Calculated properties

Calculations on ordered AlSb$_{0.6}$As$_{0.4}$ (space group I$\bar{4}$m2, No. 119) with LAK yield an average volume per atom of 28 Å3/atom.

Calculations on Zr$_{2}$N$_{2}$O (space group Pm, No. 6) with DFT (PBEsol) yield an average volume per atom of 11 Å3/atom.

Calculations on ordered Zn$_{0.5}$Hg$_{0.5}$S (space group P$\bar{4}$m2, No. 115) (+0.75% uniaxial strain parallel to [100]) with SevenNet-0 (machine-learned potential) yield an average volume per atom of 24 Å3/atom.

Calculations on FePtNi$_{6}$ (space group Pmm2, No. 25) (+0.5% equibiaxial strain in (001)) with EAM (force field) yield an average volume per atom of 11 Å3/atom.

Calculations on Ga$_{4}$N$_{2}$PAs (space group I$\bar{4}$2m, No. 121) with DFT (r2SCAN) yield an average volume per atom of 16 Å3/atom.

Calculations on Zr$_{2}$NbCN$_{2}$ (space group Pm, No. 6) with DFT (PBEsol) yield an average volume per atom of 13 Å3/atom.

With PBE+D3(BJ), we obtain for B1 cadmium sulfide (Pmmn before relaxation) an average volume per atom of 20 Å3/atom. In the lab, CdS (F-43m) shows a volume of 24.81 Å³/atom (diffraction).

With PET-OMat-S (machine-learned potential), we obtain for TiOH2 (space group P4/mmm) an average volume per atom of 13 Å3/atom.